{"formula": "Pd6Pt2Fe", "sg": "C2/m", "case": "[001]–[010] shear strain: +4.5%", "xc": "DFT (PBEsol)", "⟨dNN⟩ [Å]": 2.658, "shortest Fe–X distance (X in the first shell) [Å]": 2.639, "longest Fe–neighbour distance in the first coordination sphere [Å]": 2.772}
{"formula": "Al2GaCo", "sg": "Cmcm", "xc": "DFT-LDA", "density of states within about 0.2 eV of the Fermi energy [states/eV per atom]": 0.387}
{"formula": "Ga2Ti5ZrO2", "sg": "Amm2", "xc": "HSE12s", "density of states within about 0.2 eV of the Fermi energy [states/eV per atom]": 0.438}
{"formula": "In2YRbBr6", "sg": "R3", "case": "under biaxial strain of +1.6% in the (10-10) plane", "xc": "HSE06 hybrid DFT", "average volume per atom [Å³ per atom]": 41.4}
{"formula": "KClF6", "sg": "R-3m", "xc": "BLYP+D3", "E_f [eV per atom]": -1.56}
{"formula": "uranic oxide (UO3)", "sg": "P2_12_12_1", "case": "[100]–[010] shear strain: +1.8%", "expt.": "unstrained UO3 (Pm-3m): band gap = 2.17 eV (experimental value quoted from Idriss)", "xc": "HSE06 hybrid DFT", "calculated band gap [eV]": 3.78}
{"formula": "GaCo2Ta", "sg": "P4/mmm", "xc": "r2SCAN meta-GGA", "total magnetic moment per atom [μB per atom]": 0.50}
{"formula": "Rh2CoSe4", "sg": "C2/m", "xc": "r2SCAN meta-GGA", "total magnetic moment per atom [μB per atom]": 0.26}